Calculated properties

Formula	Space group	Case	Functional	Remark	Result	experimental value
WCo2Ni	-	thin film exposing the (100) face, ~9 Å thick ({110} of the parent tetragonal lattice)	optB86b-vdW	-	mean density of states in a window of roughly ±0.2 eV centred on EF 1.417 states/eV per atom	-
Ru4NiAl5	P4/mmm	-	r2SCAN meta-GGA	-	mean density of states in a window of roughly ±0.2 eV centred on EF 0.606 states/eV per atom	-
rhombohedral Mg7Sc7PSe13	#146	-	mBEEF	-	mean density of states in a window of roughly ±0.4 eV centred on EF 0.500 states/eV per atom	-
tetragonal Pd2Cu2InSn(100) slab	#107	film thickness 5.6 Å	DFT (PBEsol)	-	WF 4.5 eV	-
AgNCO	P21/m	-	r2SCAN+rVV10	-	a 3.275 Å; unit-cell edge length b 6.111 Å; c-axis length 5.608 Å	a = 5.474, b = 6.378, c = 3.417 Å (neutron powder diffraction, on the paper's own axes)
monoclinic Cd8ZrTi3O16	#3	-	DFT (PBEsol)	-	me* 0.38 m₀	-
monoclinic SnPt2S2Se4	#12	isolated sheet, 1 monolayer	HSE06+D3	-	computed smallest valence-to-conduction band gap at the same k-point 2.543 eV	-
La8Ir3Te4Se	R-3m	neutral La interstitial, 32-atom cell, from the pure elements	r2SCAN meta-GGA	-	defect formation energy 2.6 eV	-
tetragonal Zr2Pt2AlBi(110) slab	#122	film thickness 11.2 Å	HISS+SOC	-	EA 3.9 eV	-
Rb5H3Cl2	C2/m	(100) surface, 18.7 Å film	HSE06 hybrid DFT	-	computed smallest valence-to-conduction band gap at the same k-point 3.046 eV	-
majindeite (Mg2Mo3O8)	-	substitutional Sr impurity at the Mg site (Sr_Mg) (4-fold site), substitution level 1/4	optB86b-vdW	doubtful: this method may have relaxed the cell to another structure than the given one	computed max. energy gap near EF 0.664 eV; computed energy gap between occupied and unoccupied states 0.664 eV	-
Co2Ge3Si	Aem2	-	r2SCAN meta-GGA	-	a 5.529 Å; unit-cell edge length b 10.73 Å; c-axis length 5.515 Å; density 7.388 g/cm3; mean nearest-neighbour distance 2.403 Å; Si–neighbour distance averaged over the 11 closest atoms 2.652 Å	-
rhombohedral InAl5N4As2	#146	-	r2SCAN-L	-	computed max. energy gap near EF 0.913 eV; computed energy gap between occupied and unoccupied states 0.913 eV	-
orthorhombic Hg2Zn3Se4Te	#44	-	Stillinger-Weber (force field)	-	isotropic shear modulus μ (Hill approximation) 22.87 GPa; E_VRH 60.94 GPa; Poisson's ratio (Voigt–Reuss–Hill average) 0.332; speed of sound (longitudinal, polycrystalline) 3.690 km s⁻¹; isotropic aggregate VS 1.849 km s⁻¹; θD from elastic constants 208.9 K	-
Ta5WMo4	P4/mmm	-	DFT (PBEsol)	-	cell volume per atom 16 Å³/atom	-
monoclinic BaAgVTe3(001) slab	#11	film thickness 9.5 Å	MS1	-	E_vac − E_VBM 4.8 eV	-